First-principles data

We ran PBE on ordered Mg0.6Zn0.4O (space group R-3m) and found that its me* is 0.29 m₀.
When AlCu (space group P4/mmm) is calculated with PET-OMat-S (machine-learned potential), the wavenumber of the lowest-lying optical phonon at the Brillouin zone centre (negative if imaginary) is 214.3 cm^-1.
When BaCd2Sb2 (space group P-3m1) is calculated with PBE, the crystallographic density Dx is 6.000 g cm⁻³, the avg. NN distance rNN is 3.057 Å, the length of lattice vector a is 4.872 Å, the c-axis lattice parameter is 8.156 Å and the average nearest-neighbor distance at the 4-coordinate Sb site is 2.956 Å. When it is measured, a = 4.77, c = 8.08 Å (single crystal, single-crystal X-ray diffraction).
We ran r2SCAN on KCr3Si2O9 (space group Cmcm) and found that its maximum site-projected spin moment is 2.830 Bohr magnetons.
When Sb3As (space group R-3m) (+3% (0001) biaxial strain, out-of-plane dimension fixed) is calculated with PBE, the wavenumber of the lowest-lying optical phonon at the Brillouin zone centre (negative if imaginary) is 30.55 cm^-1.
When SnTiMoTe6 (space group Cm) ((001)-plane biaxial strain: +0.5%) is calculated with rev-vdW-DF2, the cell volume per atom is 27.6 Å^3/atom.
We ran PBE on MgAl2 (space group P-3m1) (cell parameters taken from CdAl2) (remark: doubtful) and found that its electronic density of states near the Fermi level (within about 0.2 eV) is 0.358 states/eV per atom.
We ran LDA on B2 MgLi (space group Pm-3m) (remark: without LO-TO splitting) and found that its top zone-centre optical mode is 331 cm^-1.
We ran LDA on Zr3O (space group R32) (-2% uniaxial strain along [11-20]) and found that its avg. transverse strain εT is 0.702 %.
We ran PBE on ScY2AlO6 (space group R3) (remark: doubtful) and found that its hole effective mass (harmonic mean over directions) is 2.342 m₀.
We ran PBEsol on CoNiAl2 (space group P4/mmm) ((001)-plane biaxial strain: +3%) and found that its cell volume per atom is 11.7 Å^3/atom.
We ran PBEsol on ScSn2TaO6 (space group Pmm2) and found that its hole effective mass (harmonic mean over directions) is 0.522 m₀.